With WC, we obtain for a nanosheet of tantalum diselenide (on the lattice of TaS2) an electronic DOS in a window of about ±0.2 eV centered on the Fermi energy of 0.892 states/eV per atom. With vdW-DF, we obtain for cubic potassium tantalate a G_H of 123.2 GPa, an aggregate Young's modulus Y (VRH) of 299.8 GPa, a Poisson's ratio from the Hill-averaged bulk and shear moduli of 0.216, a polycrystalline P-wave velocity of 7.127 km s⁻¹, a v_t (polycrystal) of 4.288 km s⁻¹ and a Θ_D (elastic) of 596.2 K. Measurements on KTaO3 (Pm-3m) find a shear modulus of 124 GPa, a Young's modulus of 316 GPa, a Poisson's ratio of 0.27 and a Debye temperature of 594 K (cubic perovskite, from elastic constants). With MACE-MPA-0 (machine-learned potential), we obtain for L10 NiFe (at 3 GPa) a V/N of 11.2 Å^3/atom. Experiment gives NiFe (P4/mmm) at ambient pressure a volume of 11.49 Å³/atom (diffraction). With PBEsol, we obtain for niobium phosphide (I41md) a lowest optical phonon frequency at Γ (imaginary shown as negative) of 185.2 cm-1. With LDA, we obtain for ordered Sc0.5Al0.5N (P3m1) (at 3 GPa) a V/N of 11.7 Å^3/atom. Calculations on Sb2V4O11 (C2/m) with PBE+U yield a net spin moment of 0.23 Bohr magnetons per atom. Calculations on molybdenum tribromide (P63/mcm) (+1.6% biaxial strain in the (10-10) plane) with PBE+D3(BJ) yield an electronic DOS in a window of about ±0.2 eV centered on the Fermi energy of 0.139 states/eV per atom, a spin polarisation near the Fermi level of 27.67 %, a maximum local spin moment of 1.769 μB, a strain energy of 2.286 meV atom⁻¹ and a ⟨σ_∥⟩ (tension positive) of 0.885 GPa. With rev-vdW-DF2, we obtain for CaLaC12 (P4/mmm) a formation enthalpy of 1.47 eV/atom. With PBE, we obtain for ordered Hf0.5Ti0.5O2 (P21/m) (-1.2% biaxial strain in the (010) plane) a V/N of 11.7 Å^3/atom. Calculations on MoRuN2 (P3m1) (at 10 GPa) with CHGNet 0.3.0 (machine-learned potential) (remark: doubtful: it relaxed to a cell whose proportions differ from the given one's by over 8%) yield a V/N of 10.4 Å^3/atom. Calculations on cubic diamond (carbon) with PBEsol yield a G_H of 527.5 GPa, an aggregate Young's modulus Y (VRH) of 1139 GPa, an elastic stiffness coefficient c11 of 1071 GPa, an elastic stiffness coefficient c12 of 141.2 GPa and an elastic stiffness coefficient c44 of 573.9 GPa. Measurements on it find a shear modulus of 530 GPa (diamond), a Young's modulus of 1140 GPa (diamond, approximate), a C11 of 1076.4 GPa (cubic, 298 K), a C12 of 125.2 GPa (cubic, 298 K) and a C44 of 550 GPa (diamond). Calculations on CdMgSe2 (P3m1) with PBEsol (remark: without LO-TO splitting) yield a maximum zone-center phonon frequency (no LO-TO splitting) of 270 cm-1. Calculations on w-BN (P63mc) (-1.5% uniaxial strain along [0001]) with PBEsol+D3(BJ) yield a static dielectric constant of 6.7. In the lab, unstrained BN (hexagonal, P63/mmc) shows a static permittivity of 4 (ceramic, 298 K, at 1 MHz). Calculations on CaPd2Ge2 (I4/mmm) (on the lattice of CaNi2Ge2) with PBEsol yield a (ρλ)_c of 10.96 10⁻¹⁶ Ω m². With Stillinger-Weber (force field), we obtain for Cd5HgS5Se (P31m) a G_H of 36.62 GPa, an aggregate Young's modulus Y (VRH) of 91.42 GPa, an elastic stiffness coefficient c11 of 111.9 GPa, an elastic stiffness coefficient c12 of 37.92 GPa, an elastic stiffness coefficient c13 of 32.43 GPa and an elastic stiffness coefficient c33 of 115.4 GPa. With rev-vdW-DF2, we obtain for TaReS2Te2 (P-6m2) an electronic DOS in a window of about ±0.2 eV centered on the Fermi energy of 0.595 states/eV per atom.